Within BEEF-vdW, Reuss's bound, as under hydrostatic pressure, PbBi2S4 (Pnma) (remark: it relaxed far from the starting structure) is found to have a bulk modulus B0 of 27 GPa. In the lab, it shows a bulk modulus of 43.9 GPa (galenobismutite, single crystal, single-crystal X-ray diffraction).
rhombohedral boron carbide was studied in GGA-PBE, where its bulk modulus B0 equals 226 GPa. Experimentally, it has a bulk modulus of 247 GPa.
Ni3Ti-type TiPd3 was studied in SCAN, where its cell volume per atom equals 14.6 Å³/atom. Experiment gives TiPd3 (Pm-3m) a volume of 13.94 Å³/atom (diffraction).
sodium trititanate (Na2Ti3O7) (No. 11) was studied in PBE+D3, where its a equals 8.531 Å, its lattice parameter b equals 3.793 Å, its unit cell dimension c equals 9.138 Å and its lattice parameter β equals 101.76 degrees.